Computed values

| Compound | Symmetry | Functional | Remark | Result | experiment |
|---|---|---|---|---|---|
| Fe2TiO4 | Imma | B3LYP | - | cell parameter a 5.924 angstrom; unit cell dimension b 6.001 angstrom; c-axis length 8.933 angstrom | - |
| cubic CoSe2 | Pa-3 | rVV10 | - | cell parameter a 5.950 angstrom | a = 5.859 Å (diffraction) |
| ZrIr | Pm-3m | DFT-r2SCAN | - | cell parameter a 3.293 angstrom | a = 3.318 Å (diffraction) |
| Rb4Ge(P2S6)2 | C2/c | r2SCAN+rVV10 | - | cell parameter a 12.175 angstrom; unit cell dimension b 7.989 angstrom; c-axis length 23.532 angstrom; β 100.16 ° | - |
| GaPd$_2$Zr | No. 225 | SCAN | - | cell parameter a 6.390 angstrom | a = 6.375 Å (polycrystal, powder XRD) |
| orthorhombic AsZn | - | DFT-PBEsol | - | cell parameter a 5.626 angstrom; unit cell dimension b 7.204 angstrom; c-axis length 7.503 angstrom | a = 5.661, b = 7.277, c = 7.56 Å (100 K, diffraction, on the paper's own axes) |
| Ba$_4$NaO$_{12}$Sb$_3$ | No. 229 | revPBE+D3 | - | cell parameter a 8.339 angstrom | a = 8.278 Å (298 K, diffraction) |
| wurtz-stannite CdCu$_2$S$_4$Si | - | LAK | - | cell parameter a 7.726 angstrom; unit cell dimension b 6.555 angstrom; c-axis length 6.333 angstrom | a = 7.609, b = 6.481, c = 6.249 Å (single crystal, 296 K, single-crystal XRD, on the paper's own axes) |
| AlSc$_2$ | No. 194 | DFT-PBEsol | - | cell parameter a 4.850 angstrom; c-axis length 6.086 angstrom | a = 4.888, c = 6.166 Å (Ni2In type, powder, X-ray diffraction) |
| chalcopyrite CdGeAs2 | I-42d | revTPSS | - | cell parameter a 5.990 angstrom; c-axis length 11.289 angstrom | a = 5.942 Å (chalcopyrite, X-ray diffraction) |
| SiS2-type BeCl$_2$ | - | SCAN | - | cell parameter a 5.334 angstrom; unit cell dimension b 9.851 angstrom; c-axis length 5.221 angstrom | a = 5.285, b = 9.807, c = 5.227 Å (diffraction, on the paper's own axes) |
| D022 Ni$_3$V | - | r2SCAN+rVV10 | - | cell parameter a 3.479 angstrom; c-axis length 7.109 angstrom | a = 3.522, c = 7.184 Å (diffraction) |
| O$_7$Re$_2$ | No. 19 | DFT-PBEsol | - | cell parameter a 5.457 angstrom; unit cell dimension b 12.645 angstrom; c-axis length 15.836 angstrom | a = 5.448, b = 12.508, c = 15.196 Å (diffraction, on the paper's own axes) |
| AlH3 | R-3c | DFT-r2SCAN | - | cell parameter a 4.432 angstrom; c-axis length 11.757 angstrom | a = 4.449, c = 11.804 Å (α) |
| O$_6$RbScSe$_2$ | No. 186 | B3LYP | - | cell parameter a 5.654 angstrom; c-axis length 12.911 angstrom | a = 5.593, c = 12.233 Å (298 K, diffraction) |
| hexagonal O$_{10}$P$_4$ | - | HSE06+D3 | - | cell parameter a 10.018 angstrom; c-axis length 13.400 angstrom | a = 10.29, c = 13.35 Å |
| BaCuTeF | P4/nmm | optB86b-vdW | - | cell parameter a 4.418 angstrom; c-axis length 9.255 angstrom | a = 4.43, c = 9.371 Å (cell quoted from ICSD entry 245624) |
| DyFeO$_3$ orthoferrite | - | r2SCAN+D4 | - | cell parameter a 5.589 angstrom; unit cell dimension b 7.570 angstrom; c-axis length 5.244 angstrom | a = 5.596, b = 7.629, c = 5.301 Å (293 K, diffraction, on the paper's own axes) |
| γ-CuTi-type AgZr | - | HSEsol | - | cell parameter a 3.450 angstrom; c-axis length 6.544 angstrom | a = 3.471, c = 6.603 Å (B11) |
| CePt2 | Fd-3m | PBE+D3 | - | cell parameter a 7.678 angstrom | a = 7.71 Å (Cu2Mg type (C15)) |
| CrB-type HfPt | - | DFT-r2SCAN | - | cell parameter a 3.381 angstrom; unit cell dimension b 10.321 angstrom; c-axis length 4.277 angstrom | - |
| CrF$_3$ | No. 167 | PBE+D3 | D3 may have made this false | cell parameter a 4.963 angstrom; c-axis length 13.321 angstrom | a = 4.98, c = 13.22 Å (trigonal) |
| rhombohedral I$_3$Sb | No. 148 | RPBE | it relaxed far from the starting structure | cell parameter a 8.827 angstrom; c-axis length 27.472 angstrom | a = 7.48 Å (BiI3 type) |
| chalcopyrite As$_2$SnZn | - | vdW-DF-cx | - | cell parameter a 5.853 angstrom; c-axis length 11.766 angstrom | a = 5.851, c = 11.704 Å (chalcopyrite, 298 K) |
| Ba2B6O9(OH)4 | P21 | BLYP | - | cell parameter a 7.049 angstrom; unit cell dimension b 8.870 angstrom; c-axis length 8.715 angstrom; β 101.01 ° | - |
| L12 ScPt3 | Pm-3m | r2SCAN+D3 | - | cell parameter a 3.957 angstrom | a = 3.954 Å (diffraction) |
| cadmium thiogallate (CdGa$_2$S$_4$) | - | BEEF-vdW | - | cell parameter a 5.674 angstrom; c-axis length 10.400 angstrom | a = 5.577, c = 10.08 Å (thiogallate) |
| CsCl-type AlRh | - | HSEsol | - | cell parameter a 2.951 angstrom | a = 2.98 Å (CsCl type) |
| CoZr$_2$ | No. 140 | vdW-DF-cx | - | cell parameter a 6.263 angstrom; c-axis length 5.424 angstrom | a = 6.36, c = 5.509 Å (polycrystal, powder XRD) |
| BiP$_2$S$_7$Tl$_2$ | No. 15 | rVV10 | - | cell parameter a 23.356 angstrom; unit cell dimension b 6.756 angstrom; c-axis length 18.452 angstrom; β 120.59 ° | - |
| AgAsSe$_2$ | No. 166 | DFT-PBEsol | - | cell parameter a 3.865 angstrom; c-axis length 19.063 angstrom | a = 3.915, c = 20.376 Å (diffraction) |
| half-Heusler IrMnSn | - | HSE06+D3 | - | cell parameter a 6.096 angstrom | a = 6.182 Å (diffraction) |